DFT results

Crystal & Space group & System & Method & Remark & Result & expt. \\
\hline
ordered Ga0.75Al0.25Sb & Pm & neutral aluminum antisite on the gallium site (Al_Ga) (site 2 of 6), 32-atom cell, from the pure elements & GGA-PBE & - & formation energy 0.0 eV & - \\
BaNiS2 (barium nickel sulfide) & P4/nmm & - & GGA-PBEsol & - & lattice constant a 4.339 Å; lattice constant c 8.761 Å; density 5.239 g/cm³; mean distance to the nearest neighbour 2.479 Å; shortest distance between two atoms 2.261 Å & a = 4.44, c = 8.912 Å (300 K, synchrotron powder XRD), density = 4.94 g/cm³ (tetragonal, single crystal, directly measured density) \\
SnGe2 & P3m1 & (11-20) surface, 6.3 Å film, hydrogen-capped & MACE-MPA-0 (machine-learned potential) & - & surface energy relative to the bulk and H2 molecules 0.347 J/m² & - \\
ZnSnSb2 (zinc tin antimonide) & I-42d & (110) facet, 4.5 Å film & r²SCAN & - & surface energy 0.5 J/m2 & - \\
ordered Ge0.75Si0.25 & P3m1 & arsenic incorporated on the silicon sublattice (As_Si) (site 2 of 2), 1 in 8 & GGA-PBEsol & - & lattice constant a 3.978 Å; lattice constant c 13.03 Å; mean distance from the doped site to its 4 nearest neighbours 2.509 Å; change in volume per atom 0.720 % & - \\
Ge2Si(11-20) surface & P3m1 & 5.9 Å film, hydrogen-capped & HSE06@PBE & - & electron affinity 2.9 eV & - \\
ordered GaTe0.5Se0.5 & - & neutral selenium antisite on the gallium site (Se_Ga) (next to 1 Ga and 3 Te) in a sheet, 64-atom cell & GGA-PBE & doubtful & work function 5.0 eV & - \\
ZrTa2Si6 & C222 & - & r²SCAN & - & density of states within about 0.4 eV of the Fermi level 0.227 states/eV per atom & - \\
InCu2Sb (indium copper antimonide) & P-6m2 & - & AM05 & - & elastic Debye temperature 245.9 K & - \\
Ta5Nb intermetallic & P2/m & (100) facet, 8.5 Å film & GGA-PBE & - & density of states within about 0.2 eV of the Fermi level 1.257 states/eV per atom & - \\
ordered Hf0.5Zr0.5NbO4 & I-42m & - & GGA-PBEsol & - & volume 11 Å³/atom & - \\
MoCo2B4 (molybdenum cobalt boride) & Immm & (001) facet, 6.2 Å film & MACE-MPA-0 (machine-learned potential) & - & surface energy 2.5 J/m2 & - \\
CaMn2P2 (calcium manganese phosphide) & P-3m1 & (11-20) facet, 5.6 Å film & GGA-PBE & - & net magnetic moment 0.9 μB/atom & - \\
In5P4As & Cm & neutral Cu interstitial, 30-atom cell, from the pure elements & SevenNet-l3i5 (machine-learned potential) & - & formation energy 1.0 eV & - \\
Cu2InGaO4 & Pmma & - & r²SCAN & - & lattice constant a 11.48 Å; lattice constant b 3.129 Å; lattice constant c 5.466 Å & - \\
rock-salt SnSe(001) surface & - & 12.0 Å film & GGA-PBE & - & electron affinity 3.6 eV & SnSe (orthorhombic (GeS-type, Pnma)): electron affinity = 4.03 eV ((100) face, photoemission plus optical absorption) \\
Si2CGe & P63mc & - & GGA-PBEsol & - & density of states within about 0.2 eV of the Fermi level 0.241 states/eV per atom & - \\
TaNb3P4 & C2 & Pb substituting for P (site 3 of 3), 1 in 16 & r²SCAN & doubtful & computed gap between filled and empty levels 0.000 eV & - \\
ordered Sn0.25Si0.75O2 & Immm & bismuth incorporated on the tin sublattice (Bi_Sn), 1 in 4 & HSE & - & computed widest gap near the Fermi level 1.926 eV; computed gap between filled and empty levels 0.946 eV; net spin moment of the cell 1 μB; largest spin moment on one atom 0.163 μB & - \\
monoclinic TaS3 & P21/m & selenium incorporated on the sulfur sublattice (Se_S) (site 6 of 9), 1 in 36 & PBE+D3(BJ) & - & lattice constant a 9.441 Å; lattice constant b 3.334 Å; lattice constant c 14.48 Å; mean distance from the doped site to its 4 nearest neighbours 2.657 Å; change in volume per atom 0.594 % & - \\
ordered In0.6Ga0.4As0.6Sb0.4(11-20) surface & R3m & 6.5 Å film & r²SCAN & - & computed smallest direct gap 0.774 eV & - \\
defect chalcopyrite CdAl2Te4 & - & tin incorporated on the aluminum sublattice (Sn_Al) (site 2 of 2), 1 in 10 & GGA-PBE & - & lattice constant a 6.331 Å; lattice constant c 12.02 Å; mean distance from the doped site to its 4 nearest neighbours 2.945 Å; change in volume per atom 2.008 % & - \\
IrO2 & P42/mnm & (001) surface, 6.4 Å film & GGA-PBE & - & surface energy 2.2 J/m2 & - \\
SnGeS2 & P21/m & sheet, 2 layers & rev-vdW-DF2 & - & mean electron effective mass 0.25 m_e & - \\